1. ordered CdSe0.5Te0.5 in R-3m, at the lattice parameters of Sn2SeTe: GGA-PBEsol mean density of states in a window of roughly ±0.2 eV centred on EF 0.386 states/eV per atom, avg. Fermi velocity vF 3.856 10⁵ m/s
2. TaAlF5 in Immm, +3% (001) biaxial strain: PBE+D3(BJ) first-shell Al bond distance (max.) 1.859 Å, strain perpendicular to the (001) plane -0.617 %
3. GeSb2SeTe3, nanosheet, ε_biax = +1.2% in plane: GGA-PBEsol (remark: doubtful) valence band maximum below the vacuum level 5.1 eV
4. NbSi7C8 in P3m1: DFT-LDA volume per atom 11 Å³/atom
5. Sn2WSiO8 in R3m, under an applied pressure of 1 GPa: r²SCAN unit-cell edge length a 5.793 Å, unit cell dimension c 32.36 Å, density 3.058 g/cm³, ⟨dNN⟩ 1.751 Å, minimum first-shell distance around Si 1.589 Å, first-shell Si bond distance (max.) 1.627 Å
6. Na2TaNbO6 in R3: GLLB-SC (remark: doubtful) conduction-band effective mass 3.79 m0
7. ZnIn6GeN8 in P3m1, +1.12% shear strain between [1-100] and [0001]: GGA-PBE ⟨dNN⟩ 2.039 Å, minimum first-shell distance around Zn 2.032 Å, first-shell Zn bond distance (max.) 2.063 Å
8. rosiaite-type PbSb2O6, under an applied pressure of 4.5 GPa: SevenNet-l3i5 (machine-learned potential) volume per atom 15 Å³/atom; vs observed: PbSb2O6 (P-31m) at ambient pressure: volume 14.49 Å³/atom (diffraction)